DFT results

[r²SCAN, of the electrons alone, at long wavelengths] B3 beryllium telluride: birefringence = 0.000, refractive index = 2.627 [observed: refractive index = 2.65 (at 589 nm)]
[r²SCAN+rVV10] L-antimony(III) oxyfluoride: highest zone-centre vibrational wavenumber excluding the longitudinal-optical (LO) shift = 640 1/cm, position of the strongest Raman peak between 120 and 400 cm⁻¹ = 229 1/cm, scattering efficiency S of the strongest band at Raman shifts from 120 to 400 cm⁻¹ = 159.4 10⁻⁹ per cm and steradian, combined scattering efficiency of all Raman peaks from 120 to 400 cm⁻¹ (longitudinal optical phonons omitted) = 531.8 10⁻⁹ per cm and steradian, area of the most intense Raman band in the 120–400 cm⁻¹ range as a percentage of the full-spectrum area = 15 %
[r2SCAN] YCu2Ag3 (P6/mmm, No. 191): enthalpy of formation = -0.06 eV/atom
[phonons alone in PBEsol, at 300 K] LiZnGa2 (P4/mmm, No. 123): electron MFP at 300 K = 11.9 nm
[r2SCAN] CsF3 (cesium trifluoride) (I4/mcm, No. 140): enthalpy of formation = -1.56 eV/atom
[r²SCAN, from the Fermi surface] Ca5Pd2 (C2/c, No. 15): average unscreened plasma frequency = 2.69 eV
[r²SCAN+rVV10] Ba3Cd2As4 (C2/m, No. 12): enthalpy of formation = -1.06 eV/atom
[r2SCAN] ScZrPt2 (Fm-3m, No. 225): median-to-maximum ratio of the plasma frequencies along the three principal axes = 1
[r2SCAN] ScIrSn4 (P4/nbm): calculated bandgap energy = 0.00 eV
[r2SCAN] Li4Tl2BeCl12 (P1, No. 1): optical permittivity ε_opt = 3.47
[r²SCAN+rVV10] CaY2Te7 (Cmmm, No. 65): photon-energy span of the optically clear window above the lowest-lying plasmon mode = 0.00 eV, spectral width of the hyperbolic region = 1.78 eV, CIELAB chroma C*ab = 27, perceptual lightness L* = 66, a* (redness/greenness) = 25, b* component in CIE L*a*b* color space = 9
[DD-r²SCANH with spin-orbit coupling] LuTeCl (Pmmn, No. 59): bandgap difference (lowest direct − fundamental, DD-r2SCANH) = 0.31 eV
[r2SCAN] Mg3CuAl3Si2 (P3m1, No. 156): mass per unit volume = 2.70 g/cm³, decomposition energy (negative if stable) = 87 meV atom⁻¹, atomization energy per atom = 3.32 eV/atom, DOS at the Fermi level = 0.20 per eV per atom
[r2SCAN] Ba3CaOCl6 (P63mc, No. 186): optical permittivity ε_opt = 3.01
[r²SCAN+rVV10] CoO(OH) (R3m): potential well depth ΔE of the polar state = 2.3 meV atom⁻¹, ferroelectric switching barrier = 2.3 meV atom⁻¹
[r2SCAN] Na2Mg5Cu4 (I4/mmm, No. 139): enthalpy of formation = -0.01 eV/atom
[r²SCAN with independent particles and HSE06's gap, at long wavelengths] Sn2SbSF5 (Pm, No. 6): independent-particle birefringence Δn in the long-wavelength limit = 0.268, long-wavelength refractive index (IPA) = 2.00
[HSE06] Nowotny–Juza lithium zinc phosphide: atomic volume = 15.7 Å³ per atom [observed: volume = 16.08 Å³/atom (diffraction)]
[r2SCAN] TlAlO2 (I-42d, No. 122) (remark: without LO-TO splitting): highest Γ-point phonon frequency = 874 1/cm
[HSE06] SbSeI (antimony selenoiodide) (Pmn21, No. 31): calculated bandgap energy = 1.01 eV [observed: SbSeI (Pnma): band gap = 1.7 eV (powder, diffuse reflectance)]
[r²SCAN+rVV10] Al2Te5 (C2/m, No. 12): mass per unit volume = 5.05 g/cm³, decomposition energy (negative if stable) = -8 meV atom⁻¹, atomization energy per atom = 3.24 eV/atom
[r2SCAN] antifluorite sodium selenide (Fm-3m, No. 225): atomic volume = 26.0 Å³ per atom [observed: volume = 26.31 Å³/atom (diffraction)]
[r2SCAN] LiRhS2 (R-3m, No. 166): mass per unit volume = 4.54 g/cm³, decomposition energy (negative if stable) = 47 meV atom⁻¹, atomization energy per atom = 4.16 eV/atom
[r2SCAN] RbZnAlP2 (Cccm, No. 66): magnetic moment per atom = 0.00 μ_B/atom